First-principles data

PBEsol run on hexagonal β-CuCNS, sodium substituting for copper (Na(Cu)), 1 of 8 replaced finished: theoretical widest gap near the Fermi level = 2.114 eV, theoretical gap between filled and empty levels = 2.114 eV [experimental value: undoped CuCNS (P63mc): band gap = 3.6 eV]